When monoclinic IrSTe (space group Cm, #8) is calculated with PET-OMat-S (machine-learned potential), the G_VRH is 42.33 GPa and the E_Hill is 110.5 GPa. We ran PBE on tetragonal Pt2CuAl (space group P4/mmm, #123) (biaxially strained by -0.5% in the (100) plane) and found that its volume is 14.0 A^3/atom. We ran PBE+U on MgNi4O6 (space group Cmcm) and found that its heat of formation is -1.42 eV atom⁻¹. When rhombohedral ordered Si0.5Ge0.5 (space group R-3m, #166) (biaxially strained by +1.5% in the (0001) plane) is calculated with PBEsol, the cell parameter a is 3.988 Å, the c-axis lattice parameter is 19.14 Å, the crystal density is 3.807 g/cm3, the mean distance to the closest neighbouring atom is 2.410 Å, the shortest bond length from Ge to its first coordination sphere is 2.410 Å and the distance from germanium to the furthest atom in its first coordination sphere is 2.450 Å. We ran LDA on rhombohedral CrAlCl6 (space group R3, #146) and found that its volume is 20.0 A^3/atom. We ran PBE on tetragonal NbZrCrN3 (space group I4mm, #107) (remark: not the ground state) and found that its magnetization M is 0.38 μ_B/atom. We ran LDA on orthorhombic SrCaSn2O6 (space group Imm2, #44) and found that its cell parameter a is 5.636 Å, its b is 7.910 Å, its c-axis lattice parameter is 5.646 Å, its crystal density is 6.085 g/cm3 and its mean distance to the closest neighbouring atom is 2.109 Å. When a sheet of HfPt2SSe5 (+2% uniaxial strain along a shortest lattice vector) is calculated with r2SCAN (remark: doubtful), the IP is 5.87 eV. When Ag2CoBi (space group Fm-3m) is calculated with LDA, the highest spin magnetic moment among all atomic sites is 1.087 μ_B. When orthorhombic copper diselenide is calculated with PBE, the electronic density of states near the Fermi level (within about 0.2 eV) is 0.498 states/eV per atom, the Drude ħω_p (rms average over x, y and z) is 4.589 eV and the directionally averaged resistivity–mean free path product is 13.61 10⁻¹⁶ Ω m². In the lab, CuSe2 (phase not stated) shows a plasma energy of 5.4 eV (approximate, free-carrier part with interband transitions removed, reflectivity Drude-oscillator fit). We ran HSE03 on a sheet of HfSSe (on the lattice of MoSSe) (remark: doubtful: this k-mesh is coarse for a metal) and found that its work function φ is 5.66 eV. When tetragonal BaSrHf2O6 (space group P4/mmm, #123) (biaxially strained by -1.5% in the (001) plane) is calculated with PET-OMat-S (machine-learned potential), the volume is 14.2 A^3/atom. When Ni3SO6 (space group R3) (+0.75% biaxial strain in the (0001) plane) is calculated with PBE (remark: not the ground state), the (0001) out-of-plane strain is -0.413 %. We ran PET-OMat-S (machine-learned potential) on tetragonal Co2NiSi6 (space group I4/mmm, #139) (biaxially strained by +1% in the (100) plane) and found that its volume is 13.0 A^3/atom. We ran PBE+D3(BJ) on TiHfS3Se (space group P3m1) and found that its crystal density is 5.321 g/cm3, its mean distance to the closest neighbouring atom is 2.495 Å, its cell parameter a is 3.520 Å, its c-axis lattice parameter is 11.68 Å and its average distance from the Hf site to its 6 nearest neighbors is 2.520 Å. We ran PBE+D3(BJ) on CsPbI3 (space group Pm-3m) (at 2 GPa) and found that its volume is 45.1 A^3/atom. As measured, CsPbI3 (Pnma) at ambient pressure has a volume of 44.39 Å³/atom (293 K, diffraction). We ran PBE+D3(BJ) on monoclinic InVP2Cl2 (space group Cm, #8) and found that its volume is 23.6 A^3/atom. We ran r2SCAN+rVV10 on D019 trititanium aluminide (uniaxially strained by +1% along [0001]) and found that its volume is 16.5 A^3/atom. In experiments on unstrained Ti3Al (P63/mmc), the volume is 16.72 Å³/atom (300 K, diffraction). We ran PBE on Y2O3 (space group P42/nnm) (remark: doubtful: it includes the strain energy of another functional's geometry) and found that its heat of formation is -3.13 eV atom⁻¹. As measured, Y2O3 (Ia-3) has a formation enthalpy of -1907 kJ/mol, or -3.953 eV/atom (298 K). We ran PBE on tetragonal Pt2IrIn (space group P4/mmm, #123) and found that its electronic density of states near the Fermi level (within about 0.2 eV) is 0.714 states/eV per atom and its mean magnitude of the group velocity on the Fermi surface is 4.780 10⁵ m/s. When YVZr2 (space group P3m1) is calculated with PBE, the electronic density of states near the Fermi level (within about 0.4 eV) is 1.304 states/eV per atom, the spin polarization P close to the Fermi level is -1.62 % and the highest spin magnetic moment among all atomic sites is 1.287 μ_B. We ran PBE0@PBE on monoclinic InAl2N3 (space group Cc, #9) and found that its computed min. direct gap is 3.878 eV. When monoclinic Sn2SiC (space group Cm, #8) is calculated with LDA, the computed E_gap is 0.00 eV. We ran PBE on orthorhombic CdZnSSe (space group Pmm2, #25) (biaxially strained by -1% in the (010) plane) and found that its wavenumber of the lowest-lying optical phonon at the Brillouin zone centre (negative if imaginary) is 59.23 cm⁻¹.